First-principles data

ZnLi2Si (space group F-43m) | rSCAN | volume: 13.6 Å³ per atom [expt.: ZnLi2Si (P-3m1): volume 16.06 Å³/atom (diffraction)]
C4F6 (space group R-3m), pressure: 6 GPa | MACE-MPA-0+D3(BJ) (machine-learned potential) | volume: 11.1 Å³ per atom
hafnium(IV) telluride (HfTe2) (space group P63/mmc) | r2SCAN+D3(BJ) | volume: 31.1 Å³ per atom
karrooite (MgTi2O5) (space group Cmcm), +1.6% biaxial strain in the (010) plane | PET-OMAD-S (machine-learned potential) | volume: 11.5 Å³ per atom [expt.: unstrained MgTi2O5 (Cmcm): volume 11.37 Å³/atom (diffraction)]
Nb5B6 (space group Cmmm), -1% (001) biaxial strain | DFT-PBEsol | volume: 10.5 Å³ per atom
ytterbium oxide chloride (YbOCl) (space group R-3m), -3% uniaxial strain parallel to [11-20] | r2SCAN+D3(BJ) | volume: 17.7 Å³ per atom
Sn2Cu3Pd4 (space group C2/m) | DFT-HSE06 | volume: 15.1 Å³ per atom
AgTi2 (space group I4/mmm), -0.75% uniaxial strain parallel to [001] | EAM (force field) | volume: 17.9 Å³ per atom
Zr3MgC (space group Pm-3m) | DFT-PBEsol | volume: 18.9 Å³ per atom
W5Ge3 (space group I4/mcm), -3% (001) biaxial strain | DFT-PBEsol | volume: 14.6 Å³ per atom
Au3AgSb (space group C2/c) | DFT (LDA) | volume: 18.1 Å³ per atom
Sr4Ti3O10 (space group I4/mmm) | DFT-r2SCAN | volume: 12.7 Å³ per atom
Cu3CrLa2P4 (space group P-4m2) | PET-OMat-S (machine-learned potential) | volume: 17.2 Å³ per atom
Sn2TiO6 (space group P-31m), P-31m configuration, 67% heteroatomic pairs | MACE-MPA-0 (machine-learned potential) | volume: 11.7 Å³ per atom
Ni2PdHfSi4 (space group Pm), -1.2% uniaxial strain parallel to [001] | DFT-PBEsol | volume: 13.5 Å³ per atom
WTeO6 (space group P-3) | MACE-MPA-0 (machine-learned potential) | volume: 12.8 Å³ per atom
SrBaCl4 (space group P4/mmm), +1.6% (110) biaxial strain | DFT-r2SCAN | volume: 31.4 Å³ per atom
lutetium(III) chloride (LuCl3) (space group P63/m) | rev-vdW-DF2 | volume: 23.4 Å³ per atom
MnIn3Mg2S8 (space group R-3m), pressure: 0.5 GPa | DFT-r2SCAN | volume: 21.6 Å³ per atom
scheelite SrWO4 (space group I41/a) | DFT-HSE06 | volume: 14.9 Å³ per atom
C8H18N2Se4 (space group C2/m) | r2SCAN+D3(BJ) | volume: 11.7 Å³ per atom
Ni9Pd2Co (space group P4/mmm) | DFT-r2SCAN | volume: 11.4 Å³ per atom
WVS3Se (space group P3m1), pressure: 4 GPa | r2SCAN+D3(BJ) | volume: 17.1 Å³ per atom
indium selenochloride (InSeCl) (space group Pmmn) | rev-vdW-DF2 | volume: 26.3 Å³ per atom